Calculated properties

Within PW91, CuBiTe2 (P3m1) is found to have a density of states within about 0.2 eV of the Fermi level of 0.325 states/eV per atom.
Al2Cu (P4/mmm, tetragonal) was studied in DFT (PBE), where its density of states within about 0.2 eV of the Fermi level equals 0.301 states/eV per atom, its mean Fermi velocity equals 10.63 10⁵ m/s and its energy relative to the I4/mcm structure equals 131.5 meV/atom.
Within DFT (PBE), a free-standing 2D crystal of Mn2S2Se (on the lattice of Ti2S2Se) is found to have a density of states within about 0.2 eV of the Fermi level of 0.474 states/eV per atom and a largest spin moment on one atom of 3.753 μB.
Au3Ag2In2Sn3 (Pm, monoclinic) (at 1.5 GPa) was studied in DFT (PBEsol), where its density of states within about 0.2 eV of the Fermi level equals 0.371 states/eV per atom.
Within DFT (LDA), La2NiSiS6 (P4/mmm, tetragonal) (at 15 GPa) is found to have a density of states within about 0.2 eV of the Fermi level of 0.325 states/eV per atom.
Within DFT (PBE), corundum-type Mn2O3 (R-3c) (remark: not the ground state) is found to have a density of states within about 0.2 eV of the Fermi level of 0.552 states/eV per atom, a spin polarisation near the Fermi level of 25.86 % and a largest spin moment on one atom of 3.050 μB. As measured, Mn2O3 (Pbca) has an ordered moment of 3.5 μB (for Mn, 2 K, neutron powder diffraction).
Ru2Ir (P-3m1, trigonal) was studied in PW91, where its density of states within about 0.2 eV of the Fermi level equals 0.968 states/eV per atom and its mean Fermi velocity equals 5.839 10⁵ m/s.
K2TaNbS6 (P4/m, tetragonal) (at 6 GPa) was studied in DFT (PBE), where its density of states within about 0.2 eV of the Fermi level equals 0.246 states/eV per atom.
Within DFT (PBEsol), La2AlInGeSi (Imm2, orthorhombic) (+0.75% uniaxial strain along [100]) is found to have a density of states within about 0.2 eV of the Fermi level of 0.267 states/eV per atom, an energy relative to the unstrained cell of 0.226 meV/atom and a uniaxial stress, positive in tension of 0.565 GPa.
Y4BiAsO4 (C2/m, monoclinic) (-4.5% uniaxial strain along [010]) was studied in MS2, where its density of states within about 0.2 eV of the Fermi level equals 0.134 states/eV per atom, its energy relative to the unstrained cell equals 11.10 meV/atom and its uniaxial stress, positive in tension equals -3.865 GPa.
Within WC, hexagonal close-packed Ni (at 4.5 GPa) is found to have a density of states within about 0.2 eV of the Fermi level of 1.954 states/eV per atom, a spin polarisation near the Fermi level of -82.76 % and a largest spin moment on one atom of 0.680 μB. Experiment gives Ni (Fm-3m) at ambient pressure an ordered moment of 0.62 μB (for Ni, neutron scattering).
Within DFT (PBEsol), MgPtZn (Imma) is found to have a density of states within about 0.2 eV of the Fermi level of 0.310 states/eV per atom.
PtPdSnSi (Pmc21) (-1% biaxial strain in the (010) plane) was studied in DFT (PBEsol), where its density of states within about 0.2 eV of the Fermi level equals 0.255 states/eV per atom, its energy relative to the unstrained cell equals 2.025 meV/atom and its mean in-plane stress, positive in tension equals -1.858 GPa.
Within TPSS, Al5Co2MnPtIr (Pm, monoclinic) is found to have a density of states within about 0.2 eV of the Fermi level of 0.372 states/eV per atom, a spin polarisation near the Fermi level of -56.51 % and a largest spin moment on one atom of 1.107 μB.
In2Al5 (C2/m) (-0.5% biaxial strain in the (100) plane) was studied in DFT (LDA), where its density of states within about 0.2 eV of the Fermi level equals 0.403 states/eV per atom, its energy relative to the unstrained cell equals 0.223 meV/atom and its mean in-plane stress, positive in tension equals -0.259 GPa.
Within optB88-vdW, BaVS3 (P63/mmc) (+4.5% shear strain between [0001] and [1-100]) is found to have a density of states within about 0.2 eV of the Fermi level of 0.706 states/eV per atom, a spin polarisation near the Fermi level of 81.44 % and a largest spin moment on one atom of 0.757 μB.
Within DFT (r2SCAN), Si5Ge3Sn2 (R3m) (+1.5% biaxial strain in the (0001) plane) is found to have a density of states within about 0.2 eV of the Fermi level of 0.031 states/eV per atom.
Within DFT (r2SCAN), SrPd2Ge2 (I4/mmm) is found to have a density of states within about 0.2 eV of the Fermi level of 0.525 states/eV per atom.
Within DFT (PBE), TaMo2CN2 (Amm2, orthorhombic) is found to have a density of states within about 0.2 eV of the Fermi level of 0.373 states/eV per atom.
Within LAK, RhCoAl2 (P4/mmm) is found to have a density of states within about 0.2 eV of the Fermi level of 0.313 states/eV per atom and a mean Fermi velocity of 3.741 10⁵ m/s.
Within DFT (LDA), a free-standing 2D crystal of NbWS2Se2 (-1.5% biaxial strain in its plane) is found to have a density of states within about 0.2 eV of the Fermi level of 0.565 states/eV per atom.
Within DFT (LDA), GeSi3C3Sn (Pm) (-0.8% biaxial strain in the (010) plane) is found to have a density of states within about 0.2 eV of the Fermi level of 0.088 states/eV per atom, an energy relative to the unstrained cell of 1.742 meV/atom and a mean in-plane stress, positive in tension of -2.591 GPa.
Within optB88-vdW, Hf2Mo2CN3 (R-3m) is found to have a density of states within about 0.2 eV of the Fermi level of 0.455 states/eV per atom.
Sn (P63/mmc, hexagonal) was studied in DFT (PBE) (remark: doubtful), where its density of states within about 0.2 eV of the Fermi level equals 0.056 states/eV per atom.
Within DFT (PBEsol), Ag2CuAl (Pmm2, orthorhombic) is found to have a density of states within about 0.2 eV of the Fermi level of 0.315 states/eV per atom.
Within DFT (PBE), AgAuCd2Bi2 (R3m, rhombohedral) (+1% biaxial strain in the (0001) plane, other dimensions held) is found to have a density of states within about 0.2 eV of the Fermi level of 0.375 states/eV per atom, an energy relative to the unstrained cell of 1.726 meV/atom and a mean in-plane stress, positive in tension of 1.192 GPa.
HfMoN2 (P-3m1, trigonal) was studied in r2SCAN+rVV10, where its density of states within about 0.2 eV of the Fermi level equals 0.301 states/eV per atom.
Sn3CuO4 (P4mm, tetragonal) was studied in optB88-vdW+U, where its density of states within about 0.2 eV of the Fermi level equals 0.222 states/eV per atom.
Within DFT (r2SCAN), Pt2Al3 (P-3m1) (at 4 GPa) is found to have a density of states within about 0.2 eV of the Fermi level of 0.161 states/eV per atom and a melting point of 1840 K. In the lab, Pt2Al3 (P-3m1) at ambient pressure shows a melting point of 1800 K (thermal analysis).
Within RPBE, W (Im-3m) is found to have a density of states within about 0.2 eV of the Fermi level of 0.447 states/eV per atom, a mean Fermi velocity of 7.836 10⁵ m/s, a shear modulus (Hill average) of 145.9 GPa, a Young's modulus (Hill average) of 375.8 GPa, an elastic constant C11 of 496.7 GPa and an elastic constant C12 of 193.9 GPa. In experiments on it, the shear modulus is 152 GPa (single crystal, same in all crystal directions), the Young's modulus is 411 GPa (fiber), the C11 is 513 GPa (single crystal) and the C12 is 198 GPa (bcc, single crystal, 298 K).
Within DFT (r2SCAN), face-centered cubic Co is found to have a density of states within about 0.2 eV of the Fermi level of 0.650 states/eV per atom, a mean Fermi velocity of 5.549 10⁵ m/s, a spin polarisation near the Fermi level of -61.70 % and a largest spin moment on one atom of 2.004 μB. In the lab, Co (cubic close-packed (fcc), nanocrystalline, Fm-3m) shows an ordered moment of 1.8 μB (film, 21.6 nm, for Co, 300 K, SQUID magnetometry).
cubic ReO3 (Pm-3m, cubic) was studied in optB88-vdW (remark: doubtful), where its density of states within about 0.2 eV of the Fermi level equals 0.222 states/eV per atom.